Simulation summary

## Ta3NbN4O4 [Cm]
LDA results
calculated largest energy gap near the Fermi level: 1.926 eV
calculated highest occupied to lowest unoccupied eigenvalue gap: 1.926 eV

## WMoSe2Te2 [Pm]
rev-vdW-DF2 results
calculated largest energy gap near the Fermi level: 0.888 eV
calculated highest occupied to lowest unoccupied eigenvalue gap: 0.888 eV

## ordered In0.5Al0.5N [I-42d], neutral V(Al), 32-atom supercell
LDA results
calculated largest energy gap near the Fermi level: 0.288 eV
calculated highest occupied to lowest unoccupied eigenvalue gap: 0.218 eV
expt.: In0.5Al0.5N (alloy, wurtzite, P63mc): optical gap = 2.56 eV (film, sputtered on sapphire, degenerate n-type 10^20-10^21 cm-3, Burstein-Moss shifted)

## wurtzite ZnS [P63mc], neutral S vacancy, under -1% of biaxial strain in the (0001) plane, 36-atom cell
HSE06@PBE results
calculated largest energy gap near the Fermi level: 2.830 eV
calculated highest occupied to lowest unoccupied eigenvalue gap: 2.830 eV
expt.: undoped ZnS (2H, P63mc): band gap = 3.91 eV (2 K, gap at Gamma)

## AlScInN3 [P3m1], neutral V(Al), 24-atom supercell
AM05 results
remark: doubtful: the moment doesn't fit the electron count, so bands are partly filled on this k-mesh
calculated largest energy gap near the Fermi level: 1.420 eV
calculated highest occupied to lowest unoccupied eigenvalue gap: 0.000 eV

## Mg2Zn5O7 [R3m], Ag substituting for Mg (site 2 of 2), 1 in 6
HSE06 results
calculated largest energy gap near the Fermi level: 1.601 eV
calculated highest occupied to lowest unoccupied eigenvalue gap: 0.844 eV
net spin magnetization integrated over the cell: 1 Bohr magnetons
highest spin magnetic moment among all atomic sites: 0.366 Bohr magnetons

## Zn2InGa3O8 [R-3m], neutral V(O) (next to 3 Ga and 1 Zn), 28-atom supercell
HSE06@PBE results
calculated largest energy gap near the Fermi level: 1.155 eV
calculated highest occupied to lowest unoccupied eigenvalue gap: 0.909 eV

## Ga5AlN6 [P31m]
HSEsol results
calculated largest energy gap near the Fermi level: 3.325 eV
calculated highest occupied to lowest unoccupied eigenvalue gap: 3.325 eV

## Ga2AlInO6 [R3]
HSE06@PBE results
calculated largest energy gap near the Fermi level: 4.344 eV
calculated highest occupied to lowest unoccupied eigenvalue gap: 4.344 eV

## YAl3In2N6 [P3m1]
PBEsol results
calculated largest energy gap near the Fermi level: 1.103 eV
calculated highest occupied to lowest unoccupied eigenvalue gap: 1.103 eV

## CdHgSSe [R3m], neutral V(Hg), 28-atom supercell
HSEsol results
calculated largest energy gap near the Fermi level: 0.736 eV
calculated highest occupied to lowest unoccupied eigenvalue gap: 0.061 eV
net spin magnetization integrated over the cell: 2 Bohr magnetons
highest spin magnetic moment among all atomic sites: 0.116 Bohr magnetons

## CdHfO3 [Cm], neutral O vacancy (site 3 of 6), 30-atom cell
PBEsol results
calculated largest energy gap near the Fermi level: 1.089 eV
calculated highest occupied to lowest unoccupied eigenvalue gap: 1.089 eV

## LiAsF6 [R-3], Sn(As), substitution level 1/4
SCAN results
calculated largest energy gap near the Fermi level: 6.239 eV
calculated highest occupied to lowest unoccupied eigenvalue gap: 0.000 eV

## ordered W0.25Mo0.75Te2 [Pmm2], neutral V(Te) (site 2 of 4), 24-atom supercell
PBE0@PBE results
calculated largest energy gap near the Fermi level: 1.451 eV
calculated highest occupied to lowest unoccupied eigenvalue gap: 1.451 eV

## Li4Cd2SiGeO8 [Pm], neutral V(Cd) (site 1 of 2), 32-atom supercell
r2SCAN+D3(BJ)-ATM results
calculated largest energy gap near the Fermi level: 3.032 eV
calculated highest occupied to lowest unoccupied eigenvalue gap: 0.036 eV

## GeS2 [I-42d], neutral Ge vacancy, 24-atom cell
HSE06@PBE results
calculated largest energy gap near the Fermi level: 2.606 eV
calculated highest occupied to lowest unoccupied eigenvalue gap: 2.606 eV
expt.: undoped GeS2 (amorphous): optical gap = 3.15 eV

## ReNCl4 [I4]
HSE06 results
remark: doubtful
calculated largest energy gap near the Fermi level: 1.803 eV

## InGa2P2As [P3m1]
LAK results
calculated largest energy gap near the Fermi level: 1.629 eV
calculated highest occupied to lowest unoccupied eigenvalue gap: 1.629 eV

## BiTeI [P6_3mc]
r2SCAN+D3(BJ) results
calculated largest energy gap near the Fermi level: 1.500 eV
calculated highest occupied to lowest unoccupied eigenvalue gap: 1.500 eV
expt.: BiTeI (trigonal layered ambient-pressure phase, P3m1): band gap = 0.38 eV

## In6PAs5 [P3m1], C substituting for As (site 2 of 5), 1 in 20
r2SCAN+D3(BJ)-ATM results
calculated largest energy gap near the Fermi level: 0.239 eV
calculated highest occupied to lowest unoccupied eigenvalue gap: 0.000 eV

## GeSi3O8 [Cmmm], neutral O vacancy (site 1 of 3), 24-atom cell
PBEsol results
calculated largest energy gap near the Fermi level: 2.894 eV
calculated highest occupied to lowest unoccupied eigenvalue gap: 2.894 eV

## MgZn4Se3Te2 [Cm], neutral Se vacancy (next to 2 Mg and 2 Zn), 30-atom cell
HSE06@PBE results
calculated largest energy gap near the Fermi level: 2.172 eV
calculated highest occupied to lowest unoccupied eigenvalue gap: 2.172 eV

## SnBi4Te7 [P-3m1]
LDA results
calculated largest energy gap near the Fermi level: 0.208 eV
calculated highest occupied to lowest unoccupied eigenvalue gap: 0.208 eV

## GeSi2 [P-3m1], Bi(Ge), +1% equibiaxial strain in (0001) ∥ cubic {111}, replacing 1 in every 8
HSE06 results
calculated largest energy gap near the Fermi level: 0.559 eV
calculated highest occupied to lowest unoccupied eigenvalue gap: 0.000 eV

## calcite-type GaBO3, N(O), with 16.7% nitrogen
HSE06@PBE results
remark: doubtful
calculated largest energy gap near the Fermi level: 2.680 eV

## Pb4Ti2Sb2O13 [Imm2]
r²SCAN results
calculated largest energy gap near the Fermi level: 1.667 eV
calculated highest occupied to lowest unoccupied eigenvalue gap: 1.667 eV

## ordered GaTe0.5Se0.5 [P3m1]
HSE06@PBE results
calculated largest energy gap near the Fermi level: 0.766 eV
calculated highest occupied to lowest unoccupied eigenvalue gap: 0.766 eV
expt.: GaTe0.5Se0.5 (alloy, monoclinic, C2/m): band gap = 1.8 eV (nanostructure, photoluminescence)

## K2PdCl6 [Fm-3m]
rSCAN results
calculated largest energy gap near the Fermi level: 3.964 eV
calculated highest occupied to lowest unoccupied eigenvalue gap: 1.353 eV

## NaH6Al3Se2O14 [R-3m], neutral Se(i), 26-atom supercell
HSE06@PBE results
calculated largest energy gap near the Fermi level: 3.352 eV
calculated highest occupied to lowest unoccupied eigenvalue gap: 3.352 eV

## ordered Si0.5Ge2.5N4 [Pm]
r²SCAN results
calculated largest energy gap near the Fermi level: 2.782 eV
calculated highest occupied to lowest unoccupied eigenvalue gap: 2.782 eV

## 2H-MoSe2 [P6_3/mmc]
r2SCAN+rVV10 results
calculated largest energy gap near the Fermi level: 0.819 eV
calculated highest occupied to lowest unoccupied eigenvalue gap: 0.819 eV
expt.: band gap = 1.1 eV (n-type)

## HfSnS4 [P-3m1], Bi(Hf), substitution level 1/4
rev-vdW-DF2 results
calculated largest energy gap near the Fermi level: 0.837 eV
calculated highest occupied to lowest unoccupied eigenvalue gap: 0.000 eV